Calculated properties

* Ga₂BAl₃N₆ [#157], +1% biaxial strain parallel to (0001): HSE06@PBE calculated smallest direct gap 4.580 eV
* defect chalcopyrite CdGa2Te4 [I-4]: r²SCAN calculated smallest direct gap 1.478 eV
* SnSiO₄ [#141]: GGA-PBE calculated smallest direct gap 2.326 eV
* GaIn₃Se₄ [#156], +2% axial strain along [11̄00] at fixed cross-section: PBE0@PBE calculated smallest direct gap 1.421 eV
* gamma-GaSe, -1.5% biaxial strain parallel to (0001): PBE+D3(BJ) calculated smallest direct gap 1.143 eV [experimental value: unstrained GaSe (R3m): band gap 2.0 eV]
* PbCdSSe [#160], -0.8% biaxial strain parallel to (0001): HSE calculated smallest direct gap 1.490 eV
* wurtzite GaN [#186], pressure: 3 GPa: GW (G₀W₀@PBE) calculated smallest direct gap 2.972 eV [experimental value: GaN (wurtzite, P63mc) at ambient pressure: band gap 3.42 eV]
* TiZrPb₂O₆ [#107]: GGA-PBE calculated smallest direct gap 2.630 eV
* In₄Sb₃P [#215]: B3LYP+D3(BJ)-ATM calculated smallest direct gap 0.730 eV
* AlScGa₂O₆ [#1], +1.5% biaxial strain parallel to (100): DFT-LDA calculated smallest direct gap 3.104 eV
* BiTiBaNaO₆ [#216], pressure: 12 GPa: r2SCAN0 calculated smallest direct gap 3.892 eV
* Zr₂PbBaO₆ [#123], +3% axial strain along [110] at fixed cross-section: rSCAN calculated smallest direct gap 3.857 eV
* ilmenite-type ZnSiO3 [R-3]: HSE06@PBE calculated smallest direct gap 5.613 eV
* GeSi₂O₆ [#5], +0.5% biaxial strain parallel to (001): HSE calculated smallest direct gap 6.964 eV
* Nb₂ZrSi₃O₁₂ [#1]: HSE03 calculated smallest direct gap 1.742 eV
* ZnCdS₂ [#156], [11̄00] axis strained uniaxially by -3.6%: GGA-PBEsol calculated smallest direct gap 1.204 eV
* PbHfSr₂O₆ [#225]: LAK calculated smallest direct gap 2.997 eV
* SrTi2SnO6 [R32]: GGA-PBE calculated smallest direct gap 1.385 eV
* 4H-SiC, -3% biaxial strain parallel to (0001): GW (G₀W₀@PBEsol) calculated smallest direct gap 4.187 eV [experimental value: unstrained SiC (cubic, F-43m): smallest direct gap 6.0 eV (300 K)]
* Ge₅SiN₈ [#166]: HSE06@PBE calculated smallest direct gap 3.257 eV
* Ge3Si3N8 [P-6]: r²SCAN calculated smallest direct gap 3.763 eV
* ZnS [#194]: HSE calculated smallest direct gap 2.930 eV [experimental value: ZnS (sphalerite, F-43m): band gap 3.6 eV (at Γ)]
* zinc-blende AlP [#216], +1.6% biaxial strain parallel to (001): HSE calculated smallest direct gap 3.746 eV [experimental value: unstrained AlP (cubic, F-43m): smallest direct gap 3.6 eV (4.2 K, at Γ point)]
* orthorhombic MgSiN₂ [#33]: HSE03 calculated smallest direct gap 5.703 eV [experimental value: MgSiN2 (Pna21): smallest direct gap 6.35 eV (film, optical transmittance)]